## ordered MoS0.75Te1.25 [Cm, monoclinic]
LDA results
calculated widest gap in the density of states around EF: 0.493 eV
calculated HOMO-LUMO gap: 0.493 eV

## Ba2LaO6Ta [R-3, rhombohedral], neutral V_O center, simulation box of 40 atoms
WC results
calculated widest gap in the density of states around EF: 2.933 eV
calculated HOMO-LUMO gap: 0.315 eV

## GaAlO3, sheet
AM05 results
calculated widest gap in the density of states around EF: 1.606 eV
calculated HOMO-LUMO gap: 1.606 eV

## CIn2S [P3m1, trigonal], Ti_In center (3-fold site), 5.56% Ti-doped, at a (0001) biaxial strain of +1% (ordered structure's axes)
GGA-PBE results
calculated widest gap in the density of states around EF: 0.304 eV
calculated HOMO-LUMO gap: 0.000 eV

## Sc5InN6 [C2/m], C substituting for N (next to 1 In and 5 Sc), 1 in 12
r²SCAN results
calculated widest gap in the density of states around EF: 0.738 eV
calculated HOMO-LUMO gap: 0.000 eV

## MgO3Zn2 [P3m1, trigonal], neutral V_O center (site 5 of 6), simulation box of 36 atoms
HSE06@PBE results
calculated widest gap in the density of states around EF: 2.760 eV
calculated HOMO-LUMO gap: 2.760 eV
experimental value: MgO3Zn2 (alloy, P63mc): band gap = 3.99 eV (film, optical transmission)

## NY [P6_3/mmc, hexagonal], Si_N center, 1 out of 24
LDA results
remark: doubtful: the moment doesn't fit the electron count, so bands are partly filled on this k-mesh
calculated widest gap in the density of states around EF: 0.398 eV
calculated HOMO-LUMO gap: 0.000 eV
experimental value: undoped NY (Fm-3m): band gap = 1.5 eV

## Hf2O8TiV [P1, triclinic], neutral antisite vanadium on the Hf sublattice (site 2 of 2), simulation box of 36 atoms
HSE06 results
remark: doubtful
calculated widest gap in the density of states around EF: 2.785 eV

## low cristobalite (O2Si), Ge_Si center, 1 out of 8
HSE06@PBE results
calculated widest gap in the density of states around EF: 7.199 eV
calculated HOMO-LUMO gap: 7.199 eV
experimental value: undoped O2Si (amorphous, fused silica): band gap = 9.0 eV (298 K)

## zincblende GaP [F-43m, cubic], neutral V_Ga center, simulation box of 32 atoms
LDA results
remark: doubtful: the moment doesn't fit the electron count, so bands are partly filled on this k-mesh
calculated widest gap in the density of states around EF: 1.196 eV
calculated HOMO-LUMO gap: 0.000 eV
experimental value: undoped GaP (F-43m): band gap = 2.26 eV (300 K)

## ordered Si2.5Ge0.5N4 [Pm, monoclinic], neutral V_Si center (site 5 of 5), simulation box of 28 atoms
GGA-PBE results
calculated widest gap in the density of states around EF: 2.906 eV
calculated HOMO-LUMO gap: 0.000 eV

## MnS [R-3m, rhombohedral]
HSE06 results
calculated widest gap in the density of states around EF: 2.604 eV
calculated HOMO-LUMO gap: 2.604 eV
maximum spin magnetic moment on a single atom: 4.381 Bohr magnetons
experimental value: MnS (α, Fm-3m): ordered moment = 5 μB (for Mn, 4.2 K)

## ordered Ga0.5Al0.5As0.5Sb0.5 [R3m, rhombohedral], neutral V_Sb center, simulation box of 28 atoms
GGA-PBEsol results
calculated widest gap in the density of states around EF: 0.444 eV
calculated HOMO-LUMO gap: 0.000 eV

## ordered LiCl0.75Br0.25 [R-3m, rhombohedral], neutral V_Li center (next to 6 Cl), simulation box of 32 atoms
GGA-PBE results
remark: doubtful: the moment doesn't fit the electron count, so bands are partly filled on this k-mesh
calculated widest gap in the density of states around EF: 5.346 eV
calculated HOMO-LUMO gap: 0.000 eV

## tetragonal LaNbO4, neutral V_La center, simulation box of 24 atoms
WC results
calculated widest gap in the density of states around EF: 2.899 eV
calculated HOMO-LUMO gap: 0.000 eV
experimental value: LaNbO4 (C2/c): optical gap = 4.35 eV (from a fit that allows for excitons, at an unstated temperature, by diffuse reflectance, on a powder)

## HfZrO4 [Pmn21], Ti substituting for Zr, 1 in 4
r²SCANh results
calculated widest gap in the density of states around EF: 3.989 eV
calculated HOMO-LUMO gap: 3.989 eV